{"formula": "C7H2NBr3", "sg": "P21/m", "xc": "r2SCAN+rVV10 shifted to the HSE06 gap", "n(0)": 1.91, "ε_∞": 3.65, "index of refraction n for 589 nm light": 1.98, "birefringence in the long-wavelength limit": 0.578, "birefringence at a wavelength of 589 nm": 0.664, "Abbe's number": 17}
{"formula": "Ag3SbCl2F6", "sg": "C2/m", "xc": "r2SCAN shifted to the HSE06 gap", "n(0)": 1.70, "ε_∞": 2.88, "index of refraction n for 589 nm light": 1.73, "birefringence in the long-wavelength limit": 0.088, "birefringence at a wavelength of 589 nm": 0.097, "Abbe's number": 30}
{"formula": "Rb2K2BeAs2", "sg": "R-3m", "xc": "r2SCAN+rVV10 shifted to the HSE06 gap", "n(0)": 2.18, "ε_∞": 4.77, "index of refraction n for 589 nm light": 2.53, "birefringence in the long-wavelength limit": 0.319, "birefringence at a wavelength of 589 nm": 0.527, "photon energy hν at the 1 per micron onset of direct absorption [eV]": 2.32}
{"formula": "BeTe", "sg": "P42/mnm", "experiment": "BeTe (F-43m): refractive index = 2.65 (at 589 nm), electronic permittivity = 6.9", "xc": "r2SCAN shifted to the HSE06 gap with spin–orbit coupling", "n(0)": 2.55, "ε_∞": 6.50, "index of refraction n for 589 nm light": 2.70, "birefringence in the long-wavelength limit": 0.049, "birefringence at a wavelength of 589 nm": 0.071, "photon energy hν at the 1 per micron onset of direct absorption [eV]": 3.70}
{"formula": "RbAlF4 (rubidium tetrafluoroaluminate)", "sg": "P4/mbm", "xc": "r2SCAN shifted to the HSE06 gap", "n(0)": 1.41, "ε_∞": 2.00, "index of refraction n for 589 nm light": 1.42, "birefringence in the long-wavelength limit": 0.007, "birefringence at a wavelength of 589 nm": 0.007, "Abbe's number": 130}
{"formula": "C3H14AgClN6OS3", "sg": "P-1", "xc": "r2SCAN+rVV10 shifted to the HSE06 gap", "n(0)": 1.82, "ε_∞": 3.33, "index of refraction n for 589 nm light": 1.87, "birefringence in the long-wavelength limit": 0.129, "birefringence at a wavelength of 589 nm": 0.139, "Abbe's number": 25}
{"formula": "BaMgB2O5", "sg": "C2", "xc": "r2SCAN shifted to the HSE06 gap", "n(0)": 1.63, "ε_∞": 2.66, "index of refraction n for 589 nm light": 1.64, "birefringence in the long-wavelength limit": 0.065, "birefringence at a wavelength of 589 nm": 0.068, "Abbe's number": 66}
{"formula": "Pd3(AsO4)2", "sg": "P-1", "xc": "r2SCAN shifted to the HSE06 gap", "n(0)": 2.09, "ε_∞": 4.38, "index of refraction n for 589 nm light": 2.21, "birefringence in the long-wavelength limit": 0.310, "birefringence at a wavelength of 589 nm": 0.386, "photon energy hν at the 1 per micron onset of direct absorption [eV]": 2.61}
{"formula": "TeO3 (tellurium trioxide)", "sg": "Pnna", "xc": "r2SCAN shifted to the HSE06 gap", "n(0)": 1.92, "ε_∞": 3.70, "index of refraction n for 589 nm light": 1.97, "birefringence in the long-wavelength limit": 0.076, "birefringence at a wavelength of 589 nm": 0.077, "Abbe's number": 30}
{"formula": "PbCeF6", "sg": "P2/c", "xc": "r2SCAN shifted to the HSE06 gap", "n(0)": 1.80, "ε_∞": 3.23, "index of refraction n for 589 nm light": 1.86, "birefringence in the long-wavelength limit": 0.070, "birefringence at a wavelength of 589 nm": 0.090, "Abbe's number": 14}
{"formula": "Rb2PoSe4", "sg": "C2/m", "xc": "r2SCAN+rVV10 shifted to the HSE06 gap", "n(0)": 2.67, "ε_∞": 7.15, "index of refraction n for 589 nm light": 3.29, "birefringence in the long-wavelength limit": 0.394, "birefringence at a wavelength of 589 nm": 0.250, "photon energy hν at the 1 per micron onset of direct absorption [eV]": 1.89}
{"formula": "K2Ni2HfSe4", "sg": "P-1", "xc": "r2SCAN shifted to the HSE06 gap", "n(0)": 3.17, "ε_∞": 10.0, "index of refraction n for 589 nm light": 3.06, "birefringence in the long-wavelength limit": 1.190, "birefringence at a wavelength of 589 nm": 1.543, "photon energy hν at the 1 per micron onset of direct absorption [eV]": 1.01}
{"formula": "Y3Al3Cr2O12", "sg": "Ia-3d", "xc": "r2SCAN+U shifted to the HSE06 gap", "n(0)": 1.87, "ε_∞": 3.51, "index of refraction n for 589 nm light": 1.90, "Abbe's number": 51, "photon energy hν at the 1 per micron onset of direct absorption [eV]": 5.19, "calculated energy difference ΔE (absorption onset minus band gap) [eV]": 0.22}
{"formula": "Rb2LiRh3F12", "sg": "R-3m", "xc": "r2SCAN shifted to the HSE06 gap", "n(0)": 1.67, "ε_∞": 2.80, "index of refraction n for 589 nm light": 1.72, "birefringence in the long-wavelength limit": 0.039, "birefringence at a wavelength of 589 nm": 0.068, "Abbe's number": 20}
{"formula": "Bi5Fe2O12", "sg": "C2/m", "xc": "r2SCAN+U shifted to the HSE06 gap", "n(0)": 3.21, "ε_∞": 10.3, "index of refraction n for 589 nm light": 2.81, "birefringence in the long-wavelength limit": 0.523, "birefringence at a wavelength of 589 nm": 0.582, "photon energy hν at the 1 per micron onset of direct absorption [eV]": 0.70}
{"formula": "WO(PO4)", "sg": "C2/c", "xc": "r2SCAN+U shifted to the HSE06 gap", "n(0)": 2.09, "ε_∞": 4.35, "index of refraction n for 589 nm light": 2.11, "birefringence in the long-wavelength limit": 0.361, "birefringence at a wavelength of 589 nm": 0.245, "photon energy hν at the 1 per micron onset of direct absorption [eV]": 1.32}
{"formula": "K3ZnNi2F9", "sg": "P-3m1", "xc": "r2SCAN+U shifted to the HSE06 gap", "n(0)": 1.50, "ε_∞": 2.26, "index of refraction n for 589 nm light": 1.51, "birefringence in the long-wavelength limit": 0.001, "birefringence at a wavelength of 589 nm": 0.001, "Abbe's number": 75}
{"formula": "KZrF5·H2O", "sg": "P21/c", "xc": "r2SCAN shifted to the HSE06 gap", "n(0)": 1.48, "ε_∞": 2.20, "index of refraction n for 589 nm light": 1.49, "birefringence in the long-wavelength limit": 0.029, "birefringence at a wavelength of 589 nm": 0.030, "Abbe's number": 84}
{"formula": "BaCuAsS3", "sg": "Pbam", "xc": "r2SCAN shifted to the HSE06 gap", "n(0)": 2.42, "ε_∞": 5.87, "index of refraction n for 589 nm light": 2.61, "birefringence in the long-wavelength limit": 0.062, "birefringence at a wavelength of 589 nm": 0.070, "photon energy hν at the 1 per micron onset of direct absorption [eV]": 2.53}
{"formula": "K3ScSb2O6", "sg": "P-3m1", "xc": "r2SCAN shifted to the HSE06 gap", "n(0)": 1.90, "ε_∞": 3.63, "index of refraction n for 589 nm light": 1.97, "birefringence in the long-wavelength limit": 0.087, "birefringence at a wavelength of 589 nm": 0.109, "Abbe's number": 20}
{"formula": "ZnCrTiS4", "sg": "Imma", "xc": "r2SCAN shifted to the HSE06 gap", "n(0)": 2.89, "ε_∞": 8.38, "index of refraction n for 589 nm light": 3.23, "birefringence in the long-wavelength limit": 0.148, "birefringence at a wavelength of 589 nm": 0.441, "photon energy hν at the 1 per micron onset of direct absorption [eV]": 1.72}
{"formula": "Rb3DyTm2O6", "sg": "C2/m", "xc": "r2SCAN shifted to the HSE06 gap", "n(0)": 1.82, "ε_∞": 3.33, "index of refraction n for 589 nm light": 1.85, "birefringence in the long-wavelength limit": 0.058, "birefringence at a wavelength of 589 nm": 0.061, "Abbe's number": 44}
{"formula": "K2PtAs2Se6", "sg": "P-3", "xc": "r2SCAN+rVV10 shifted to the HSE06 gap", "n(0)": 2.91, "ε_∞": 8.47, "index of refraction n for 589 nm light": 3.47, "birefringence in the long-wavelength limit": 0.490, "birefringence at a wavelength of 589 nm": 0.862, "photon energy hν at the 1 per micron onset of direct absorption [eV]": 1.73}
{"formula": "Ni2HfGeO6", "sg": "R3", "xc": "r2SCAN+U shifted to the HSE06 gap", "n(0)": 2.02, "ε_∞": 4.07, "index of refraction n for 589 nm light": 2.05, "birefringence in the long-wavelength limit": 0.016, "birefringence at a wavelength of 589 nm": 0.016, "Abbe's number": 41}